DFT results

TaNbO5 (Pm) / MACE-MPA-0 (machine-learned potential) (remark: doubtful) / volume: 14.3 Å³ per atom
L12 Ag3Au (Pm-3m) / PBE / volume: 17.8 Å³ per atom
ZrTi3Si4 (Pm) / PBE / volume: 15.7 Å³ per atom
Na2RuO3 (C2/m) / LDA (remark: doubtful) / volume: 10.7 Å³ per atom; vs experiment: Na2RuO3 (C2/c): volume = 11.30 Å³/atom (diffraction)
In4AlGaAs2Sb4 (Cm), (010) in-plane biaxial strain of -1% / PET-MAD-S 1.6 (machine-learned potential) / volume: 30.2 Å³ per atom
CdHgSSe (P3m1) / Stillinger-Weber (force field) / volume: 26.4 Å³ per atom
HfZr3O8 (P-4m2), (001) in-plane biaxial strain of -2.4% / PBEsol / volume: 10.6 Å³ per atom
ScPb2NbO6 (Amm2), -2% biaxial strain in the (001) plane / MACE-MPA-0 (machine-learned potential) / volume: 14.2 Å³ per atom